When Rh₂CoSi (rhodium cobalt silicide) (space group Fm-3m) is calculated with r²SCAN, the atomic volume is 12.6 Å³ per atom.
We ran r²SCAN on Mn₂Ir₃Ge₂ (manganese iridium germanide) (space group Immm) and found that its theoretical E_gap is 0.00 eV.
When CsDyZnSe₃ (cesium dysprosium zinc selenide) (space group Cmcm) is calculated with HSE (remark: 4f levels left out), the theoretical minimum vertical gap between the valence and conduction bands is 3.09 eV and the theoretical band gap including spin-orbit coupling is 2.90 eV.
We ran r2SCAN+U on brownmillerite dicalcium ferrite and found that its bulk modulus B is 138 GPa.
We ran r2SCAN+rVV10 on Sb₃AsS₆ (space group P2₁) (spin polarization neglected) and found that its formation energy is -0.27 eV per atom.
When the (0001) facet of V₄Au₂C₃ (vanadium gold carbide) (space group P-3m1) is calculated with r²SCAN, the work function is 4.56 eV.
We ran r2SCAN+rVV10, against HSE06's band edges on Hᵢ in BeSiAs₂ (space group Pca2₁) and found that its depth of the deepest CTL from the closest band edge is 0.62 eV, its donor ionisation energy (E_C − E_D) is 1.05 eV, its E_A − E_V is 0.62 eV and its H⁺ interstitial formation energy at the valence band edge is 1.44 eV.
We ran r²SCAN on Sc₂SbS (space group Pnma) and found that its formation energy is -1.63 eV per atom.
When the (110) surface of B20 CoGe (space group P213) is calculated with RPBE, the H adsorption energy (RPBE) is -0.07 eV, the S adsorption energy (RPBE) is -0.94 eV and the RPBE adsorption energy difference E_ads(H) − E_ads(S) is 0.87 eV.
When the Cs-Tl-Pb compound Cs₂Tl₂Pb (space group C2/c) is calculated with r²SCAN, the formation energy is -0.24 eV per atom.
When KSr₃Pb₃Cl₁₃ (potassium strontium lead chloride) (space group R3) is calculated with G0W0 from r2SCAN (with r2SCAN's spin-orbit coupling added), the smallest direct bandgap in single-shot GW (G₀W₀) with spin–orbit effects is 5.65 eV and the theoretical ΔE_g (direct minus fundamental, SOC-corrected G0W0) is 0.01 eV.
We ran r²SCAN on IrMo₂O₆ (iridium molybdenum oxide) (space group P4₂/mnm) and found that its G-modulus is 110 GPa and its E is 292 GPa.
When the (001) surface of Ge12Sb (space group C2/m) is calculated with RPBE (remark: relaxed again to a volume 9% larger than its try's), the H adsorption energy (RPBE) is -0.16 eV, the RPBE-calculated adsorption energy E_ads for OH is -0.14 eV and the ΔE_H* − ΔE_OH* from RPBE is -0.02 eV.
When monoclinic gallium monotelluride is calculated with r2SCAN+D4, the bulk modulus B is 22 GPa. When it is measured, the bulk modulus is 36.1 GPa (high-pressure diffraction).
When the (301) surface of La3Cu2Sb4 (space group I-42d) is calculated with r²SCAN, the surface energy is 0.85 J/m2.
We ran HSE on La₅Nd₃O₁₂ (lanthanum neodymium oxide) (space group I2₁3) (remark: 4f levels left out) and found that its theoretical E_gap is 5.12 eV.